First-principles data

| Formula | Space group | Case | Method | Remark | Result | lab value |
|---|---|---|---|---|---|---|
| 2H-copper gallium oxide | P6_3/mmc | +3% biaxial (0001) strain at constant perpendicular cell length | DFT-PBEsol | - | E(ε) − E(0) 19.61 meV atom⁻¹; direction-averaged in-plane stress σ_ip (positive for tension) 8.829 GPa | - |
| Ge6Si3Sn5 | R3m | - | PET-OMat-S+D3(BJ) (machine-learned potential) | - | stiffness matrix element C44 29.34 GPa; Hill-averaged Poisson ratio 0.234; calculated Vickers hardness (empirical relation) 4.962 GPa; isotropic aggregate V_P 4.359 km s⁻¹; transverse acoustic velocity v_T in polycrystalline form 2.569 km s⁻¹; Debye temperature from elastic constants 284.2 K | - |
| cubic ruthenium ditelluride | - | - | DFT-PBE | - | a 6.461 Å; mass density 8.775 g/cm^3; average distance from each atom to its closest neighbor 2.674 Å | a = 6.36 Å (C2 (pyrite type)), density 9.066 g/cm³ (pyrite) |
| cuprite cuprous oxide | - | under biaxial strain of +2.4% in the (001) plane | AM05 | without LO-TO splitting | highest Γ-point phonon frequency 648 cm-1 | unstrained Cu2O (cuprite, Pn-3m): highest zone-centre phonon 605 cm⁻¹ (single crystal, infrared reflectance with Kramers-Kronig transformation) |
| HfNbO8TaTi | Cmm2 | - | TPSS | - | atomic volume 11.9 Å^3/atom | - |
| CsReS4 | I4_1/amd | - | MACE-MPA-0 (machine-learned potential) | - | lowest zone-center optical phonon frequency (negative if imaginary) -29.08 cm-1 | - |
| BiCdLi | F-43m | - | DFT-PBEsol | - | modulus of rigidity (Hill average) 18.08 GPa; modulus of elasticity (Hill average) 46.79 GPa; stiffness matrix element C11 55.10 GPa; stiffness matrix element C12 29.30 GPa; stiffness matrix element C44 22.66 GPa; Hill-averaged Poisson ratio 0.294 | - |
| GeN8Si5 | Pm | under biaxial strain of -3.6% in the (001) plane | GFN1-xTB (tight binding) | - | atomic volume 11.1 Å^3/atom | - |
| BiSb5Se2Te7 | - | freestanding sheet | LAK | doubtful | electron affinity 4.28 eV | - |
| Ba2IrO4 | I4/mmm | uniaxial strain ε = -1.5% along [100] | MACE-MPA-0 (machine-learned potential) | - | E(ε) − E(0) 1.136 meV atom⁻¹; stress along the uniaxial loading direction (positive for tension) -1.551 GPa | - |
| GeO6PbW | P2 | - | DFT-PBEsol | doubtful | directionally averaged hole effective mass (harmonic mean) 2.905 m_e | - |
| CoFeNi | I4mm | under biaxial strain of -2% in the (100) plane | DFT-r2SCAN | - | calculated band-gap energy 0.00 eV | - |